Compound  Symmetry  Functional  Result  measured
cadmium bismuth phosphide CdBiP  C2, No. 5  r2SCAN  mass density 6.941 g/cm³; avg. NN distance rNN 2.507 Å; lattice parameter a 4.822 Å; b-axis length 11.76 Å; c lattice constant 6.360 Å; interaxial angle β in the conventional cell 110.8 deg  -
L10 PtZn  -  r2SCAN  mass density 15.28 g/cm³; avg. NN distance rNN 2.664 Å; lattice parameter a 2.848 Å; c lattice constant 3.488 Å; average Zn-site bond length (12 nearest neighbors) 2.726 Å  a = 2.864, c = 3.51 Å (diffraction)
Ta2Ag3Pd  Pm  PBEsol  mass density 13.42 g/cm³; avg. NN distance rNN 2.785 Å; lattice parameter a 4.889 Å; b-axis length 4.659 Å; c lattice constant 4.937 Å; interaxial angle β in the conventional cell 119.4 deg  -
intermetallic HfIrCu  Cmcm, No. 63  r2SCAN  mass density 14.96 g/cm³; avg. NN distance rNN 2.615 Å; lattice parameter a 4.193 Å; b-axis length 9.087 Å; c lattice constant 5.058 Å; average Hf-site bond length (15 nearest neighbors) 3.027 Å  -